orthorhombic Zr3TiS8 (Amm2) (at 1.5 GPa) was studied in PBE, where its longest Ti–neighbour distance in the first coordination sphere equals 2.839 angstrom and its ΔV/V equals -1.618 %.
Within PBEsol, cubic BaSrNb2O6 (Fm-3m) is found to have a formation energy from the elements of -3.0 eV/atom.
Ru4GeSi3 (R3) was studied in r²SCAN (remark: without LO-TO splitting), where its highest phonon wavenumber at q = 0 (without LO–TO splitting) equals 436 1/cm.
trigonal Zn3In2S6 (P3m1) (+2.25% uniaxial strain along [1-100]) was studied in rev-vdW-DF2, where its calculated bandgap energy equals 0.0 eV. Experiment gives Zn3In2S6 (P3m1) an optical gap of 2.74 eV (extrapolated as for an indirect gap, at room temperature, by diffuse reflectance, on a powder).
Within MACE-MPA-0 (machine-learned potential), rutile-type IrO2 (+1% uniaxial strain along [001]) is found to have an average volume per atom of 11 Å³/atom. In experiments on unstrained IrO2 (P42/mnm), the volume is 10.68 Å³/atom (diffraction).
Sn2S3Se (P3m1) (on the lattice of W2S3Se) was studied in PBE, where its density of states within about 0.2 eV of the Fermi energy equals 0.470 states/eV per atom.
Within GFN1-xTB (tight binding), trigonal InAlPAs (P3m1) is found to have a lowest optical-branch frequency at the BZ center (negative for an imaginary mode) of 17.56 1/cm.
trigonal CdHgTe2 (P3m1) was studied in r²SCAN+D3(BJ), where its average volume per atom equals 35 Å³/atom.
Within WC, cubic Fe3Al (Fm-3m) is found to have a net spin moment of 1.5 Bohr magnetons per atom. Experiment gives it a saturation moment per atom of 1.3 μB.
wurtzite GaN (P63mc) (+1.5% shear strain between [1-100] and [0001]) was studied in GFN1-xTB (tight binding), where its strain energy E_s equals 0.386 meV per atom and its τ_shear equals 0.633 GPa.
orthorhombic Nb2CuAl (Pmmm) was studied in r²SCAN, where its lattice parameter a equals 2.835 angstrom, its b lattice parameter equals 4.010 angstrom, its unit-cell parameter c equals 5.542 angstrom, its density equals 7.284 g/cc, its nearest-neighbor distance averaged over all atoms equals 2.748 angstrom and its shortest center-to-vertex distance in the Cu coordination polyhedron equals 2.771 angstrom.
tetragonal GeScSbSe4 (I-4m2) (-1.2% uniaxial strain along [001]) was studied in PBEsol, where its average volume per atom equals 24 Å³/atom.
Within MS2, B2 TlBr (remark: without LO-TO splitting) is found to have a highest phonon wavenumber at q = 0 (without LO–TO splitting) of 36 1/cm. In the lab, TlBr (Pm-3m) shows a zone-centre TO phonon of 43 cm⁻¹ (infrared reflectivity oscillator fit).
Within PBE+U, Sr2EuCu8Pb3 (Pnnm) is found to have a highest spin moment of any atom of 6.740 μB.
Within r²SCAN, SiC (P3m1) (-3% biaxial strain in the (10-10) plane) is found to have an electron band mass of 0.36 mₑ. Experiment gives unstrained SiC (phase not stated) an electron mass of 0.6 m_e (mean value).
Within PBEsol, cubic Pb3SnO (Pm-3m) is found to have an average volume per atom of 25 Å³/atom.
Within optB86b-vdW+U, tetragonal CrAsO4 (I-4) is found to have a net spin moment of 0.5 Bohr magnetons per atom.
tausonite (SrTiO3) (+1.5% biaxial strain in the (001) plane, other dimensions held) was studied in rigid-ion Morse (force field), where its strain energy E_s equals 6.120 meV per atom and its half-trace of the in-plane stress tensor (compression negative) equals 5.195 GPa.
tetragonal YCu4Al8 (I4/mmm) was studied in PET-OMAD-S (machine-learned potential), where its average volume per atom equals 15 Å³/atom.
Within rSCAN, cubic GaSb is found to have an average volume per atom of 29 Å³/atom.
Within PBE+D3(BJ), Tl2Ga2Se3Te (P3m1) (-1.2% uniaxial strain along [11-20]) is found to have a strain energy E_s of 0.476 meV per atom and a σ (uniaxial, tension positive) of -0.412 GPa.
Within PBE, monoclinic SnGeSi4 (Cm) (remark: doubtful: it includes the strain energy of another functional's geometry) is found to have a formation energy from the elements of 0.2 eV/atom.
Within r²SCAN, monoclinic ZnCdW2O8 (P2) (+1.6% uniaxial strain along [100], other dimensions held) is found to have a strain energy E_s of 1.779 meV per atom and a σ (uniaxial, tension positive) of 3.326 GPa.
Within r²SCAN, rhombohedral InBSbAs (R3m) (remark: without LO-TO splitting) is found to have a highest phonon wavenumber at q = 0 (without LO–TO splitting) of 699 1/cm.
TiCo2Al (P4/mmm) (-1.5% uniaxial strain along [001]) was studied in r²SCAN, where its calculated bandgap energy equals 0.0 eV.
trigonal Bi2SbTe3 (P3m1) was studied in LDA, where its lowest optical-branch frequency at the BZ center (negative for an imaginary mode) equals 20.44 1/cm.
cubic La3Sn (Pm-3m) was studied in MACE-MPA-0 (machine-learned potential), where its bulk modulus B equals 39 GPa.
Within HSE06, monoclinic Y2HfTiO7 (Cm) is found to have a calculated bandgap energy of 6.0 eV.
trigonal Al4Se3S (P3m1) was studied in PET-MAD-S 1.6+D3(BJ) (machine-learned potential), where its G_VRH equals 18.36 GPa, its VRH Young's modulus equals 46.09 GPa, its elastic stiffness c11 equals 104.5 GPa, its elastic stiffness c12 equals 28.80 GPa, its elastic stiffness c13 equals 8.80 GPa and its elastic stiffness c33 equals 32.39 GPa.
Within rev-vdW-DF2, trigonal SnBi4Te7 (P-3m1) (+3.6% biaxial strain in the (0001) plane) is found to have a strain energy E_s of 15.80 meV per atom and a half-trace of the in-plane stress tensor (compression negative) of 1.976 GPa.
rhombohedral Al2NP (R3m) was studied in LDA, where its formation energy from the elements equals -0.8 eV/atom.
Within LDA, rhombohedral GeSb2Te4 (R3m) (remark: doubtful: it includes the strain energy of another functional's geometry) is found to have a formation energy from the elements of -0.1 eV/atom. When GeSb2Te4 (layered tetradymite-like, R-3m) is measured, the formation enthalpy is -79.14 kJ/mol, or -0.1172 eV/atom (298 K, silver-saturated, extrapolated from 455-505 K, EMF of galvanic cells).